Calculated properties

With HISS, we obtain for Ga(Se) (site 2 of 2) in triclinic Sc2BaSe4O12 in No. 2 (1 in 8) a calculated width of the largest electronic gap close to EF of 4.810 eV, a calculated energy gap between occupied and unoccupied states of 1.659 eV, a net magnetic moment of the simulation cell (spin only) of 1 Bohr magnetons and a maximum spin magnetic moment on a single atom of 0.231 Bohr magnetons.
Calculations on a neutral S interstitial in MgZn2S3 in I-4m2 (30-atom cell) with HSE06 yield a calculated width of the largest electronic gap close to EF of 3.610 eV and a calculated energy gap between occupied and unoccupied states of 3.610 eV.
With vdW-DF2, we obtain for As substituting for O (site 6 of 6) in Sr4Hf3ZrO12 in P-1 (1 in 24) a calculated width of the largest electronic gap close to EF of 2.081 eV and a calculated energy gap between occupied and unoccupied states of 0.360 eV.
Calculations on As(Al) in monoclinic AlWO4 in No. 12 (1 in 8) with r²SCAN (remark: doubtful: the cells may differ in a second way, such as a distortion that only some of them made, so their differences needn't come from the stated change) yield a calculated width of the largest electronic gap close to EF of 0.771 eV and a calculated energy gap between occupied and unoccupied states of 0.771 eV.
With DD-RSH-CAM, we obtain for Te(Mo) (site 1 of 2) in beta′-molybdic oxide (1 in 8) a calculated width of the largest electronic gap close to EF of 3.543 eV and a calculated energy gap between occupied and unoccupied states of 3.543 eV. Experiment gives undoped MoO3 (Pnma) a band gap of 2.8 eV (powder, diffuse reflectance).
With HSE06, we obtain for neutral V(Cu) in tetragonal CuTlSe in No. 129 (24-atom cell) a calculated width of the largest electronic gap close to EF of 0.524 eV and a calculated energy gap between occupied and unoccupied states of 0.000 eV. Measurements on CuTlSe (P4/nmm) find a band gap of 0.56 eV (polycrystal, doped, Arrhenius fit of Hall carrier density).
Calculations on neutral v(H) (site 2 of 2) in monoclinic RbH4VO2F4 in No. 15 (24-atom cell) with HSE06 (remark: doubtful) yield a calculated width of the largest electronic gap close to EF of 2.309 eV.
With HSE06, we obtain for Sb(Ge) in monoclinic ZnLi2GeS4 in No. 7 (1 in 4) a calculated width of the largest electronic gap close to EF of 1.727 eV, a calculated energy gap between occupied and unoccupied states of 0.946 eV, a net magnetic moment of the simulation cell (spin only) of 1 Bohr magnetons and a maximum spin magnetic moment on a single atom of 0.178 Bohr magnetons. In experiments on undoped ZnLi2GeS4 (β, monoclinic, Pc), the band gap is 3.49 eV.